With MS2, we obtain for NiSc [Pm-3m] (biaxial ε_∥ = -1.5%, (001) plane) (remark: doubtful: the k-mesh, or the interpolation on it, may be too coarse) an electronic density of states near the Fermi level (within about 0.2 eV) of 0.640 states/eV per atom.
Calculations on Na3AsS3 [R3c] with SevenNet-0 (machine-learned potential) yield a lowest q = 0 optical phonon frequency ν_opt (minus sign if imaginary) of 60.42 cm⁻¹.
Calculations on Th3Al2 [P4/mbm] (+1.5% biaxial strain in the (001) plane) with PBEsol yield a calculated band gap of 0.0 eV. In experiments on unstrained Th3Al2 (tetragonal, P4/mbm), the band gap is 0 eV (a metal, no gap).
With PET-OMat-S (machine-learned potential), we obtain for Cd4SSe3 [P3m1] a lowest q = 0 optical phonon frequency ν_opt (minus sign if imaginary) of 29.34 cm⁻¹.
With PET-MAD-S 1.6 (machine-learned potential), we obtain for MoNbAg2Al4 [Pmm2] (-1.6% biaxial strain in the (100) plane) a cell volume per atom of 16 Å^3/atom.
Calculations on ZrTa2C3 [C2/m] with PBE yield an electronic density of states near the Fermi level (within about 0.4 eV) of 0.288 states/eV per atom and a ΔE vs. Immm order of -9.074 meV atom⁻¹.
With HSE06@PBE, we obtain for LiNO3 [R-3c] a calculated band gap of 5.2 eV.
Calculations on Al4NPAs2 [Cm] (+3% biaxial strain in the (001) plane) with MACE-MPA-0 (machine-learned potential) yield a cell volume per atom of 19 Å^3/atom.
Calculations on MgGeO3 [C2/m] (biaxial ε_∥ = +2%, (001) plane) with PBEsol yield a lattice parameter along the a axis of 12.88 Å, a b of 3.098 Å, a cell parameter along the c axis of 5.750 Å, a crystallographic density D_x of 4.287 g/cm3, an average nearest-neighbor distance of 1.812 Å and a smallest first-neighbour distance of magnesium of 2.020 Å. Measurements on unstrained MgGeO3 (ilmenite, R-3) find a density of 4.97 g/cm³.
Calculations on ReNBr [P-6m2] with HSE06 yield a calculated band gap of 0.0 eV.
Calculations on LaAlO3 [Pm-3m] (same cell size and shape as LaTiO3) with PBE yield a calculated band gap of 3.3 eV. Measurements on unstrained LaAlO3 (perovskite, R-3c) find a band gap of 5.6 eV.
With HSE06, we obtain for a 2D sheet of ScSbSe2Te (remark: doubtful) an electron affinity of 4.6 eV.
Calculations on BaSrHf2O6 [P4/mmm] (uniaxial strain ε = +0.5% along [001]) with SCAN yield a conduction-band effective mass of 0.48 m₀.
Calculations on NiCo2B [Pnma] ((001) in-plane biaxial strain of +2.25%, no out-of-plane cell relaxation) with optB88-vdW yield an electronic density of states near the Fermi level (within about 0.4 eV) of 1.064 states/eV per atom, an electron spin polarization in an energy window around E_F of -52.42 % and a largest on-site spin moment of 1.137 μ_B.
With PBE, we obtain for Ba3Mg2Bi3 [P-4m2] (at p = 4.5 GPa) (remark: doubtful: the average over energy may be far from the value at the Fermi level itself, and can even change the other way) an electronic density of states near the Fermi level (within about 0.2 eV) of 0.348 states/eV per atom.
With r2SCAN, we obtain for CuBiH4 [Cmmm] a heat of formation of 0.5 eV atom⁻¹.
Calculations on Ru2Rh [C2/c] (uniaxial strain ε = +2.4% along [001]) with PBEsol yield an electronic density of states near the Fermi level (within about 0.2 eV) of 0.879 states/eV per atom.
Calculations on hexagonal HfB2 with PBE+SOC yield an electronic density of states near the Fermi level (within about 0.2 eV) of 0.099 states/eV per atom.
Calculations on TaNb5P6 [Imm2] (+1.2% biaxial strain in the (010) plane) with r2SCAN yield an electronic density of states near the Fermi level (within about 0.4 eV) of 0.224 states/eV per atom.
Calculations on Sr2BiNbO6 [I4/m] (on the lattice of Ba2BiNbO6) with HSE06@PBE yield a calculated band gap of 3.6 eV.
Calculations on Ge3C2 [Imm2] (at p = 8 GPa) with optB86b-vdW yield an electronic density of states near the Fermi level (within about 0.2 eV) of 0.134 states/eV per atom.
Calculations on MgSiN2 [P3m1] (same cell size and shape as MgGeN2) with PBEsol yield a conduction-band effective mass of 0.23 m₀.
Calculations on CuO2 [Cmcm] (at p = 20 GPa) with PBE+D3(BJ) yield an electronic density of states near the Fermi level (within about 0.2 eV) of 0.777 states/eV per atom.
With PBE+D3(BJ), we obtain for half-Heusler MgCuSn a heat of formation of -0.1 eV atom⁻¹.
With PET-OMAD-S (machine-learned potential), we obtain for Y2Sc4AlN7 [Imm2] (uniaxial strain ε = +3% along [100]) a cell volume per atom of 12 Å^3/atom.
Calculations on rhombohedral perovskite KNbO3 with SevenNet-0 (machine-learned potential) yield a cell volume per atom of 14 Å^3/atom. In experiments on KNbO3 (P4mm), the volume is 12.98 Å³/atom (diffraction).
With PBEsol, we obtain for BaSrZr2S6 [P-6m2] (at 2 GPa) a relative volume change of -3.810 %.
With r2SCAN+D3(BJ), we obtain for SnSSe [P2/m] a heat of formation of -0.5 eV atom⁻¹.
With r2SCAN, we obtain for WVSeTe3 [P3m1] a largest on-site spin moment of 1.154 μ_B.
With r2SCAN, we obtain for K2NiO2 [I4/mmm] (biaxial ε_∥ = -3%, (001) plane) a largest on-site spin moment of 1.305 μ_B, an elastic strain energy of 7.934 meV atom⁻¹ and an average in-plane stress (tensile positive) of -2.092 GPa.
With LAK, we obtain for CdHgBe2Te4 [P3m1] a harmonic average of the effective mass of holes over crystal directions of 0.293 m₀.
With optB88-vdW, we obtain for MoReS3Se [P3m1] (-1% biaxial strain in the (0001) plane) an electronic density of states near the Fermi level (within about 0.2 eV) of 0.367 states/eV per atom.